Q: What does r²SCAN give for MgP2Sn (#122)?
A: The Debye mean of the sound speeds is 3.25 km/s, the highest sound speed in any direction is 5.85 km/s, the lowest sound speed in any direction is 2.29 km/s, the acoustic impedance of a polycrystal is 18.6 MRayl and the least lattice thermal conductivity at 300 K by Cahill's model is 0.68 W/(m K).

Q: What does r²SCAN give for Ni4Sb3Te5 (#146)?
A: The phonon-limited resistivity at 300 K along the best direction in r2SCAN is 30.48 μΩ cm.

Q: What does r²SCAN give for LiTi2N (P63/mmc)?
A: The calculated band gap is 0.00 eV.

In experiments on Ca3O8V2 (R3c), the band gap is 3.55 eV (powder, UV-vis diffuse reflectance).
Q: What does HSE06 give for Ca3O8V2 (#12)?
A: The calculated least direct gap is 5.25 eV.

Q: What does r²SCAN give for GeHf2O8Zr (#121)?
A: The bulk modulus is 224 GPa.

Q: What does r²SCAN give for Al4Fe3Mn (101) (#139)?
A: The surface energy is 1.71 J/m2.

Task: estimate the r²SCAN result for B36CCa3Ge9 (#160).
Answer: density 3.84 g/cm³, energy above competing phases -7 meV/atom and cohesive energy 5.77 eV/atom

Q: What does HSE06 give for ordered Mg0.75Zn0.25Te (#121)?
A: The calculated least direct gap is 2.92 eV, the calculated band gap with spin-orbit coupling is 2.63 eV, the density is 4.13 g/cm³ and the energy above competing phases is 10 meV/atom.

Q: What does Boltzmann equation in the hybrid HSE06 give for chalcopyrite AgAlTe2?
A: The share of the lattice thermal conductivity that is tunnelling between modes at 300 K by the Boltzmann equation in HSE06 is 3.90 %, the ratio of the best direction's lattice thermal conductivity to the worst's at 300 K by the Boltzmann equation in HSE06 is 1.07, the lattice thermal conductivity in its worst direction at 300 K by the Boltzmann equation in HSE06 is 1.90 W/(m K), the mean width of the phonons, as a share of their frequency, at 300 K by the Boltzmann equation in HSE06 is 2.22 %, the mean lattice thermal conductivity at 300 K by the Boltzmann equation in HSE06 is 1.99 W/(m K) and the mean lattice thermal conductivity in HSE06 at 300 K in grains of 20 nm is 0.657 W/(m K).

Q: What does Boltzmann equation in the hybrid HSE06 give for BeK4P2 (#166)?
A: The share of the lattice thermal conductivity that is tunnelling between modes at 300 K by the Boltzmann equation in HSE06 is 13.13 %, the ratio of the best direction's lattice thermal conductivity to the worst's at 300 K by the Boltzmann equation in HSE06 is 1.17, the lattice thermal conductivity in its worst direction at 300 K by the Boltzmann equation in HSE06 is 1.13 W/(m K), the mean width of the phonons, as a share of their frequency, at 300 K by the Boltzmann equation in HSE06 is 4.74 % and the mean lattice thermal conductivity in HSE06 at 300 K is 1.26 W/(m K).

Measurements on CdO3Sn (R-3) find a band gap of 3.07 eV (ilmenite).
Q: What does HSE06 give for ilmenite CdO3Sn?
A: The calculated band gap is 2.84 eV.

Q: What does a thermal average over PBEsol's bands (fitted to HSE06's) give for Cl4InNa (#12)?
A: The electrons' conductivity mass on HSE06's bands is 0.545 mₑ.

Q: What does r2SCAN+U give for Cu3Ge4O12Sr (#204)?
A: The bulk modulus is 230 GPa.

Task: estimate the r2SCAN+rVV10 result for Ni2SnTi2 (#136).
Answer: energy of formation -0.52 eV/atom

Task: estimate the r²SCAN result for Mg2NiNb2O8 (C2/c).
Answer: energy of formation -2.69 eV/atom

Task: estimate the r2SCAN with the coupling to phonons result for Al5Cu7Zr (#44).
Answer: Sommerfeld coefficient γ in r2SCAN, with any correction for spin-orbit coupling 10.06 mJ/(mol K²)

Q: What does r²SCAN give for P2Pd4Sr (221) (#136)?
A: The surface energy is 1.04 J/m2.

Q: What does HSE06 give for AsBePSn (#9)?
A: The lattice thermal conductivity along a at 300 K by the Boltzmann equation in HSE06 is 29.96 W/(m K), the lattice thermal conductivity along b at 300 K by the Boltzmann equation in HSE06 is 31.53 W/(m K), the lattice thermal conductivity along c at 300 K by the Boltzmann equation in HSE06 is 29.33 W/(m K), the free path beyond which half of the heat is carried at 300 K by the Boltzmann equation in HSE06 is 517.9 nm, the mean lattice thermal conductivity with one isotope of each element at 300 K by the Boltzmann equation in HSE06 is 33.08 W/(m K) and the share of the heat-carrying phonons' scattering that is by four-phonon collisions at 300 K by the Boltzmann equation in HSE06 is 5.8 %.

Task: estimate the r²SCAN result for HfTaW3Zr (11-23) (#160).
Answer: surface energy 2.93 J/m2

Q: What does r2SCAN+rVV10 give for Sr2Sc2(B2O5)(BO3)2 (P-1)?
A: The net moment is 0.00 μB/atom.

Task: estimate the r²SCAN result for B2C2La (#127).
Answer: contrast of the reflectance between polarisations at 633 nm 3 points, mean ε2 of the transitions between bands from 800 to 2500 nm 4.0, mean absorption of a small sphere in water from 700 to 1350 nm 19.6 μm² per μm³ and mean absorption of a small sphere in water from 400 to 700 nm 15.8 μm² per μm³

Q: What does r2SCAN+rVV10 give for CdHgMg2S4 (#121)?
A: The density is 4.27 g/cm³, the energy above competing phases is 44 meV/atom and the cohesive energy is 3.31 eV/atom.

Q: What does r²SCAN give for scheelite-type AsLuO4?
A: The energy of formation is -2.57 eV/atom.

Task: estimate the HSE06 result for B2O6SnTi (#148).
Answer: calculated least direct gap 3.43 eV, calculated band gap with spin-orbit coupling 3.34 eV, density 4.22 g/cm³ and energy above competing phases 77 meV/atom